compound & space group & method & remark & result & expt. \\
\hline
YAg & Pm-3m & vdW-DF3-opt2 & - & lattice constant a 3.604 Å & a = 3.61 Å (diffraction) \\
α-molybdenum trioxide & - & BLYP & it relaxed far from the starting structure & volume 20.7 Å³ per atom & volume = 12.69 Å³/atom (diffraction) \\
cubic barium fluoride & Fm-3m & AM05 & - & elastic constant C33 91.1 GPa; elastic constant C44 24.5 GPa; elastic constant C66 24.5 GPa & C44 = 25.68 GPa (single crystal, 298 K) \\
skutterudite CeFe4P12 & - & BEEF-vdW & - & bulk modulus 153 GPa & bulk modulus = 162 GPa (filled skutterudite, high-pressure X-ray diffraction) \\
P-phase NaNbO3 & Pbcm & revTPSS & - & formation energy -2.49 eV per atom & formation enthalpy = -1325 kJ/mol (rhombic, 298 K) \\
orthorhombic dimolybdenum carbide & - & HSE06+D3 & - & formation energy -0.13 eV per atom & formation enthalpy = -52.3 kJ/mol (orthorhombic, 298 K) \\
perovskite strontium germanate & - & revPBE & - & volume 11.7 Å³ per atom & SrGeO3 (C2/c): volume = 15.91 Å³/atom (293 K, diffraction) \\
ScAu2 & I4/mmm & MACE-MPA-0 (a learned potential that was trained on PBE), at its own relaxed structure and not DFT's & - & formation energy -0.82 eV per atom & formation enthalpy = -250.2 kJ/mol (high-temperature direct synthesis calorimetry) \\
InBr (indium(I) bromide) & Cmcm & vdW-DF3-opt2 & - & formation energy -0.70 eV per atom & formation enthalpy = -41.9 kcal/mol (298 K) \\
NaH3Se2O6 (sodium trihydrogen selenite) & P21/c & revTPSS & - & volume 12.8 Å³ per atom & - \\
Th3P4-type La3Se4 & - & RPBE & - & lattice constant a 9.193 Å & a = 9.06 Å (diffraction) \\
ZrAu2 & I4/mmm & PBE0 & - & lattice constant a 3.569 Å; lattice constant c 8.789 Å & a = 3.53 Å (MoSi2 type) \\
hcp cadmium & - & r²SCAN+D3 & - & longitudinal speed of sound 3.22 km/s; transverse speed of sound 1.75 km/s; Debye temperature 202 K & longitudinal speed of sound = 2800 m/s (typical value), transverse speed of sound = 1.5 km/s (polycrystal, 293 K), Debye temperature = 175 K (295 K) \\
alpha-dysprosium(III) sulfide & - & rev-vdW-DF2 & - & volume 21.1 Å³ per atom & volume = 21.38 Å³/atom (diffraction) \\
LiCa3OsO6 & R-3c & r²SCAN+rVV10 & - & cohesive energy 5.65 eV per atom & - \\
Na2In2GeSe6 & Cc & BEEF-vdW & - & volume 30.8 Å³ per atom & volume = 28.33 Å³/atom (293 K, diffraction) \\